TaNbCN in P3m1 by PET-OMat-S (machine-learned potential) -> cell volume per atom 13.9 Å^3/atom
BiSb7Te12 in R3m, #160, +1% biaxial strain in the (0001) plane by PET-OMAD-S+D3(BJ) (machine-learned potential) -> cell volume per atom 30.1 Å^3/atom
anatase TiO2 in I41/amd by PET-MAD-S 1.6+D3(BJ) (machine-learned potential) -> cell volume per atom 11.2 Å^3/atom [observed: volume = 12.01 Å³/atom (diffraction)]
cubic SnMg2, at 1 GPa by CHGNet 0.3.0 (machine-learned potential) -> cell volume per atom 25.7 Å^3/atom [observed: SnMg2 (Fm-3m) at ambient pressure: volume = 25.73 Å³/atom (diffraction)]
AgRh3B4 in Pmm2, #25 by PBE -> cell volume per atom 10.7 Å^3/atom
SnAuLu in F-43m, #216 by PBE -> cell volume per atom 24.6 Å^3/atom [observed: volume = 23.58 Å³/atom (diffraction)]
HfPbO3 in R3m, #160, -1% biaxial strain in the (0001) plane by LDA -> cell volume per atom 13.7 Å^3/atom [observed: unstrained HfPbO3 (Pbam): volume = 14.12 Å³/atom (diffraction)]
Al4B3P7 in Cm, #8 by PBE -> cell volume per atom 16.5 Å^3/atom